InSbS3 [R-3m]
functional: r2SCAN+rVV10
E_f: -0.49 eV atom⁻¹

Ba1 Cd2 Li1 Mg1 Sb4 Y1 [P21/m]
functional: r2SCAN
E_f: -0.82 eV atom⁻¹

Ge4 S5 [Cmcm]
functional: r2SCAN+D4
E_f: -0.30 eV atom⁻¹

Ca1 Mg2 O8 P2 [P-3]
functional: r2SCAN
E_f: -2.92 eV atom⁻¹

TaFeAs [F-43m]
functional: r2SCAN
E_f: -0.37 eV atom⁻¹

Ge2SeS [R3m]
functional: r2SCAN+rVV10
E_f: -0.19 eV atom⁻¹

LaCo3O6 [C2/m]
functional: r2SCAN
E_f: -1.95 eV atom⁻¹

Cu1 H1 Nb2 S4 [Pmma]
functional: r2SCAN
E_f: -0.95 eV atom⁻¹

bismuth arsenide (BiAs) [Pnma]
functional: r2SCAN+rVV10
E_f: 0.00 eV atom⁻¹

3R-Nb2CS2
functional: r2SCAN
E_f: -1.03 eV atom⁻¹

Cu1 Nb2 Zn3 [P63/mmc]
functional: r2SCAN
E_f: -0.16 eV atom⁻¹

Pb4Sn2Ta2O13 [Imm2]
functional: r2SCAN
E_f: -2.12 eV atom⁻¹

Ir4 Pt1 [R-3m]
functional: r2SCAN
E_f: 0.03 eV atom⁻¹

La7Te8 [Fm-3m]
functional: r2SCAN+rVV10
E_f: -1.85 eV atom⁻¹

Nd2Zn6Sn3 [P-62m]
functional: r2SCAN
E_f: -0.37 eV atom⁻¹

Hf1 Ni3 [Pm-3m]
functional: r2SCAN
E_f: -0.47 eV atom⁻¹
observed: Hf1 Ni3 (P63/mmc): formation enthalpy -0.52 eV per atom

Bi1 Tl1 [P21/m]
functional: r2SCAN+rVV10
E_f: 0.00 eV atom⁻¹

Ag1 Cu2 P1 Se4 [I-42m]
functional: r2SCAN
E_f: -0.19 eV atom⁻¹

K1 Mo3 O8 Sc1 [P63mc]
functional: r2SCAN+U
E_f: -2.17 eV atom⁻¹

TiPt8 [I4/mmm]
functional: r2SCAN
E_f: -0.49 eV atom⁻¹

O5 Ti1 W1 [I-4]
functional: r2SCAN+U
E_f: -2.62 eV atom⁻¹

Ge1 O6 Sr2 Ti1 [Fm-3m]
functional: PBE0
E_f: -2.82 eV atom⁻¹

Bi2 K1 O6 Rb1 [Fm-3m]
functional: r2SCAN
E_f: -1.20 eV atom⁻¹

3R-tantalum disulfide
functional: vdW-DF3-opt2
E_f: -1.14 eV atom⁻¹
observed: TaS2 (phase not stated): formation enthalpy -354 kJ/mol (298.15 K)

KTa(BO3)2 [R-3]
functional: r2SCAN
E_f: -2.77 eV atom⁻¹

Bi8 F6 Ti1 [P4212]
functional: r2SCAN
E_f: -1.62 eV atom⁻¹

Al6 Mg5 O14 [Pmma]
functional: PBEsol
E_f: -2.94 eV atom⁻¹

Cr2 Ge2 Ni2 O9 [P-3c1]
functional: r2SCAN+U
E_f: -1.87 eV atom⁻¹

wolframite-type manganese molybdate
functional: r2SCAN+U
E_f: -2.07 eV atom⁻¹
observed: MnMoO4 (C2/m): formation enthalpy -2.058 eV/atom (298 K, solution calorimetry)

greenockite (cadmium sulfide)
functional: HSE06+D3
E_f: -0.74 eV atom⁻¹
observed: formation enthalpy -149.4 kJ/mol, or -0.7742 eV/atom (hexagonal, 298 K)

Al1 Co2 Fe3 [P-3m1]
functional: r2SCAN
E_f: -0.25 eV atom⁻¹

Ag1 Te3 [I4/mmm]
functional: r2SCAN
E_f: 0.01 eV atom⁻¹